Crystal	Symmetry	System	Method	Remark	Highest zone-center phonon frequency [cm⁻¹]	measured
InVO4	Cmcm	-1.6% uniaxial strain along [100]	r²SCAN	without LO-TO splitting	943	unstrained InVO4 (Cmcm): highest zone-centre phonon 918 cm⁻¹ (Raman)
TlInS	Cmcm	-0.8% biaxial strain in the (001) plane	r²SCAN	without LO-TO splitting	222	-